Simulation summary

Th3N4 (R-3m); r2SCAN meta-GGA; shear modulus: 52 GPa; Young's modulus: 140 GPa
cubic Gd₂CaO₄ (Fd3̄m); r2SCAN meta-GGA; shear modulus: 46 GPa; Young's modulus: 122 GPa
cubic Ga₄GeS₄ (Pa3̄); r2SCAN meta-GGA; shear modulus: 33 GPa; Young's modulus: 80 GPa
LiBa2Sn6 (Cmmm); r2SCAN meta-GGA; shear modulus: 16 GPa; Young's modulus: 42 GPa
hexagonal InYCa (P6₃/mmc); r2SCAN meta-GGA; shear modulus: 32 GPa; Young's modulus: 78 GPa
monoclinic In₂Sc₃Te₆ (C2/m); r2SCAN+rVV10; shear modulus: 23 GPa; Young's modulus: 58 GPa
Mg5Te4S (I-4m2); r2SCAN+rVV10; shear modulus: 14 GPa; Young's modulus: 38 GPa
monoclinic LiSi₂P₃ (Cc); r2SCAN+rVV10; shear modulus: 42 GPa; Young's modulus: 105 GPa
Zn4Se3S (Pmn21); r2SCAN+rVV10; shear modulus: 30 GPa; Young's modulus: 80 GPa
tetragonal SnHgNa₂Se₄ (I4̄); r2SCAN+rVV10; shear modulus: 5 GPa; Young's modulus: 14 GPa
monoclinic Sr₂Ta₂O₇ (strontium pyrotantalate) (C2/m); r2SCAN meta-GGA; shear modulus: 25 GPa; Young's modulus: 69 GPa
Mg2CrO4 (Fd-3m); r2SCAN+U; shear modulus: 93 GPa; Young's modulus: 237 GPa
LaOsGe3 (I4mm); r2SCAN meta-GGA; shear modulus: 55 GPa; Young's modulus: 141 GPa
TiNb2C2 (R-3m); DFT (PBEsol); shear modulus: 120 GPa; Young's modulus: 308 GPa
rhombohedral Ti₂CN (R3̄m); r2SCAN meta-GGA; shear modulus: 208 GPa; Young's modulus: 501 GPa [measured: Ti2CN (alloy, Fm-3m): Young's modulus = 430 GPa (sound velocity)]
monoclinic Sn₂Cu₂Sr (C2/m); r2SCAN+rVV10; shear modulus: 36 GPa; Young's modulus: 91 GPa